Q: What does SevenNet-l3i5 (machine-learned potential) give for TaNbSi₃C₅ [P3m1, No. 156]?
A: The elastic constant C44 is 45.74 GPa, the Poisson's ratio (Hill average) is 0.336, the longitudinal speed of sound in a polycrystal is 7.035 km/s, the transverse speed of sound in a polycrystal is 3.497 km/s and the elastic Debye temperature is 510.9 K.

Q: What does DFT-r2SCAN give for InFeY [C2/m, No. 12] (at 8 GPa)?
A: The density of states within about 0.2 eV of the Fermi level is 0.655 states/eV per atom, the spin polarisation near the Fermi level is -10.99 % and the largest spin moment on one atom is 1.471 μB.

Q: What does HSE12s give for barium iron tantalate [P4/mmm, No. 123] (+1.6% biaxial strain in the (001) plane, other dimensions held) (remark: not the ground state)?
A: The net magnetic moment is 0.50 μB/atom.

Q: What does DFT-HSE06 give for ordered Sn₀.₂₅Ge₀.₇₅ [I4̄2d, No. 122] (remark: doubtful: it includes the strain energy of another functional's geometry)?
A: The formation energy is 0.03 eV/atom.

Task: estimate the TPSS result for Sn₂PdNiO₈ [Imm2, No. 44] (remark: doubtful: the average over energy may be far from the value at the Fermi level itself, and can even change the other way).
Answer: density of states within about 0.4 eV of the Fermi level 0.315 states/eV per atom

Task: estimate the DFT-HSE06 result for CoFeSi [Pnma, No. 62] (at 5 GPa) (remark: doubtful: the run may have ended in a false, metastable or unconverged electronic or spin state).
Answer: net magnetic moment 1.19 μB/atom

Task: estimate the DFT-r2SCAN result for Co3Pt2PdNi2 [Pmmm].
Answer: density of states within about 0.2 eV of the Fermi level 0.802 states/eV per atom, spin polarisation near the Fermi level -62.90 % and largest spin moment on one atom 2.140 μB

Task: estimate the DFT-HSE06 result for NaAu3HfTe4 [P-43m] (+2.4% biaxial strain in the (001) plane).
Answer: mean electron effective mass 0.17 m_e

Task: estimate the DFT-r2SCAN result for CuPt₄Ni₃ [P4/mmm, No. 123] (+1% uniaxial strain along [001]).
Answer: density of states within about 0.2 eV of the Fermi level 0.882 states/eV per atom, spin polarisation near the Fermi level -58.35 % and largest spin moment on one atom 1.013 μB

Task: estimate the r2SCAN+D3(BJ) result for RbCaCO3F [P-6m2] (remark: doubtful).
Answer: hole mass (harmonic mean over directions) 1.608 m_e

Q: What does DFT-HSE06 give for SnZnRb₂Te₄ [I4̄2m, No. 121] (-1% uniaxial strain along [001])?
A: The theoretical band gap is 1.59 eV.

Task: estimate the HSE06+D3(BJ) result for C₅H₁₂N₂S [P2₁/c, No. 14] (at 2 GPa) (remark: doubtful).
Answer: mean electron effective mass 3.45 m_e

Task: estimate the DFT-PBEsol result for WV₂HfO₁₀ [P4, No. 75] (at 7.5 GPa).
Answer: median energy of the optical transitions 5.497 eV

Q: What does PET-OMat-S+D3(BJ) (machine-learned potential) give for Al₂Cd₂Te₄Se [P3̄m1, No. 164]?
A: The lowest optical phonon at the zone centre (negative if imaginary) is 20.05 cm⁻¹.

Task: estimate the DFT-HSE06 result for BiTiBaNaO₆ [F4̄3m, No. 216] (+0.5% biaxial strain in the (001) plane) (remark: doubtful: two programs disagree under PBEsol).
Answer: theoretical smallest direct gap 2.294 eV

Task: estimate the MVS result for SrHOF [P6₃mc, No. 186] (+4.5% shear strain between [1-100] and [11-20]).
Answer: mean electron effective mass 0.52 m_e

Q: What does RS-DDH give for C10H24N2O4 [C2/m]?
A: The theoretical smallest direct gap is 7.792 eV.

Q: What does MACE-MPA-0 (machine-learned potential) give for Ni3S [C2/m] (+5.4% shear strain between [010] and [100])?
A: The energy relative to the unstrained cell is 5.553 meV/atom and the shear stress is 2.715 GPa.

Q: What does SevenNet-l3i5 (machine-learned potential) give for MgGeTeO₆ [P312, No. 149] (on the lattice of CdGeTeO6)?
A: The bulk modulus is 71 GPa.

Q: What does DFT-r2SCAN give for diiron silicide [P6̄2m, No. 189] (at 3 GPa)?
A: The theoretical band gap is 0.00 eV.

Task: estimate the r2SCAN+rVV10 result for CuMn₇O₈ [P4/mmm, No. 123] (remark: not the ground state).
Answer: density of states within about 0.4 eV of the Fermi level 0.238 states/eV per atom, spin polarisation near the Fermi level 76.91 % and largest spin moment on one atom 4.336 μB

Q: What does EAM (force field) give for CoNi4Al5 [P3m1] (at 4 GPa)?
A: The volume is 12.3 Å³/atom.

Q: What does DFT-PBEsol give for Rb3KCu2Sb2 [Pm]?
A: The volume is 34.0 Å³/atom.

Q: What does DFT-PBEsol give for ordered Cs₀.₅K₀.₅O [C2/c, No. 15]?
A: The volume is 22.3 Å³/atom.

Task: estimate the SevenNet-l3i5 (machine-learned potential) result for Ti6IrPt [Pm-3].
Answer: longitudinal speed of sound in a polycrystal 5.045 km/s, transverse speed of sound in a polycrystal 2.104 km/s and elastic Debye temperature 281.4 K

Q: What does GAM give for VMgBr₆ [R3̄, No. 148] (remark: doubtful: it includes the strain energy of another functional's geometry)?
A: The formation energy is -0.83 eV/atom.

Q: What does GFN1-xTB (tight binding) give for Ti₃N [P6₃22, No. 182]?
A: The volume is 13.7 Å³/atom.

Task: estimate the PBEsol+SOC result for Fe₄ReV [F4̄3m, No. 216].
Answer: density of states within about 0.2 eV of the Fermi level 1.578 states/eV per atom, largest spin moment on one atom 1.558 μB and largest orbital moment on one atom, in size 0.101 μB

Task: estimate the DFT-PBEsol result for Sn₂ScLa₂ [Immm, No. 71].
Answer: volume 29.5 Å³/atom

Q: What does DFT (LDA) give for Pd₄MgO₈ [R3̄m, No. 166] (+3.6% shear strain between [11-20] and [1-100]) (remark: doubtful: the cells may differ in a second way, such as a distortion that only some of them made, so their differences needn't come from the stated change)?
A: The density of states within about 0.4 eV of the Fermi level is 0.497 states/eV per atom.

As measured, unstrained BiVO4 (I41/amd) has a volume of 14.63 Å³/atom (diffraction).
Task: estimate the MACE-MPA-0 (machine-learned potential) result for zircon-type bismuth orthovanadate (+1.6% biaxial strain in the (100) plane).
Answer: volume 15.1 Å³/atom

Q: What does DFT-PBEsol give for Hf3Ti2In3 [Immm]?
A: The formation energy is -0.19 eV/atom.